DFT-PBE predicts that Ag1 Au1 Sn1 (I4mm, #107) (remark: doubtful) has an average Fermi velocity of 10.81 10⁵ m/s.
In experiments on Pt3Mn (Pm-3m), the volume is 14.83 Å³/atom (diffraction). CHGNet 0.3.0 (machine-learned potential) gives Cu3Au-type Pt3Mn a cell volume per atom of 15.2 A^3/atom.
GFN1-xTB (tight binding) gives Pb2SeTe (P4mm) (+0.5% uniaxial strain along [001]) a cell volume per atom of 29.0 A^3/atom.
DFT (r2SCAN) gives Ge1 Hf1 N8 Si4 (R3m, #160) an effective mass of electrons of 0.36 m0.
RPBE gives Li1 Na1 Nb2 O6 (R3, #146) an effective mass of electrons of 1.59 m0.
rSCAN gives Al2 Hf1 O6 Sr1 (R32, #155) an effective mass of electrons of 0.72 m0.
DFT (LDA) gives OsCoNiSi6 (Imm2) a heat of formation of -0.44 eV/atom.
When S2 W1 (P63/mmc) is measured, the band gap is 1.4 eV (indirect, bulk). rev-vdW-DF2 gives S2 W1 (P63/mmc, #194) a calculated energy gap of 0.99 eV.
When ZrO2 (monoclinic, P21/c) is measured, the smallest direct gap is 5.3 eV (electron energy loss spectroscopy). optB88-vdW predicts that cubic ZrO2 (Fm-3m, #225) has a calculated E_g (direct) of 3.741 eV.
Measurements on unstrained Cu1 S3 Ta1 (Pnma) find a volume of 19.80 Å³/atom (diffraction). MACE-MPA-0 (machine-learned potential) predicts that Cu1 S3 Ta1 (Pnma, #62) (+0.5% equibiaxial strain in (001)) has a cell volume per atom of 20.8 A^3/atom.
DFT (r2SCAN) predicts that Al1 La2 Lu1 O6 (C2/m, #12) (+1.6% [001] uniaxial strain) has a longest O bond length in the first coordination shell of 2.402 Å and an average strain perpendicular to the loading direction of -0.503 %.
DFT (LDA) predicts that ordered Mg0.5Zn0.5Se (P3m1, #156) has a hole effective mass m_h* harmonically averaged over directions of 0.305 m0.
HSE06+D3(BJ) gives Br3 Cs1 V1 (P63/mmc, #194) (+3% equibiaxial strain in (10-10)) (remark: not the ground state) a magnetization M of 0.60 μB/atom.
DFT-PBEsol predicts that ordered Ge0.875Si0.125 (Pmm2, #25) (-3% equibiaxial strain in (100)) (remark: without LO-TO splitting) has a highest optical phonon frequency at Γ of 405 cm^-1.
DFT-PBEsol gives As1 Ga1 P1 Tl1 (Pmm2, #25) (-1% [001] uniaxial strain) a longest Ga bond length in the first coordination shell of 2.465 Å and an average strain perpendicular to the loading direction of 0.346 %.
PBE+D3(BJ) predicts that O2 Sn1 Zn1 (Pm, #6) has a G_H of 16.90 GPa, a Hill-averaged Young's modulus of 45.26 GPa, a Poisson's ratio (Hill) of 0.340, a longitudinal sound speed in the polycrystalline material of 3.578 km s⁻¹ and a transverse elastic wave velocity in the polycrystal of 1.764 km s⁻¹.
DFT (r2SCAN) gives Zr2TiNiSi4 (Pm) a calculated energy gap of 0.00 eV.
DFT-PBEsol gives In3ScN4 (Pm) a Debye temperature Θ_D from the average sound velocity of 384.3 K.
DFT-PBE predicts that Bi1 Cr2 P1 (P-6m2, #187) has a magnetization M of 1.48 μB/atom.
DFT (r2SCAN) gives Mo1 P2 Zr1 (Imm2, #44) a calculated energy gap of 0.00 eV.
PBE+D3(BJ) predicts that Re1 S2 Te2 Ti1 (P-6m2, #187) has a heat of formation of -0.40 eV/atom.
PET-MAD-S 1.6 (machine-learned potential) gives LiInO2 (I41/amd) (-2.4% biaxial strain in the (001) plane) a strain energy E_s of 9.767 meV atom⁻¹ and a mean in-plane stress σ_∥ (positive = tensile) of -5.898 GPa.
DFT-PBEsol predicts that Co2 Rh1 Ta1 (P4/mmm, #123) (remark: without LO-TO splitting) has a highest optical phonon frequency at Γ of 259 cm^-1.
In the lab, MgO (Fm-3m) shows a volume of 9.33 Å³/atom (diffraction). DFT (r2SCAN) predicts that B1 MgO has a cell volume per atom of 9.2 A^3/atom.
PET-OMat-S (machine-learned potential) predicts that ordered Ta0.25Nb0.75Co2 (R3m, #160) (remark: without LO-TO splitting) has a highest optical phonon frequency at Γ of 356 cm^-1.
DFT-PBE gives C1 Ge1 Sn2 (Pmm2, #25) a cell volume per atom of 22.7 A^3/atom.
DFT-PBE predicts that ordered GdGe0.5Si0.5 (Amm2, #38) (+1.6% equibiaxial strain in (001)) has a DOS near E_F (about ±0.2 eV) of 0.725 states/eV per atom, an average Fermi velocity of 3.147 10⁵ m/s, a spin polarization near the Fermi level of -26.68 % and a largest atomic spin magnetic moment of 7.046 μB.
In experiments on Fe (cubic), the bulk modulus is 166.93 GPa (298 K). SevenNet-l3i5 (machine-learned potential) gives Fe (Fm-3m, #225) a bulk modulus B of 123 GPa.
PBE+D3(BJ) predicts that S1 Se1 W1 (P-6m2, #187) (+1.2% equibiaxial strain in (0001)) has an out-of-plane strain normal to (0001) of -0.418 %.
WC gives In1 Li2 Pd1 (F-43m, #216) a Fermi-level density of states of 0.383 states/eV per atom and an average Fermi velocity of 8.665 10⁵ m/s.
DFT-PBE gives Hf1 O2 (Pbcn, #60) (at 6 GPa) an effective mass of electrons of 1.01 m0.
DFT (LDA) gives EuZnSiSe4 (Ama2) (+0.5% biaxial strain in the (010) plane) a calculated energy gap of 0.00 eV.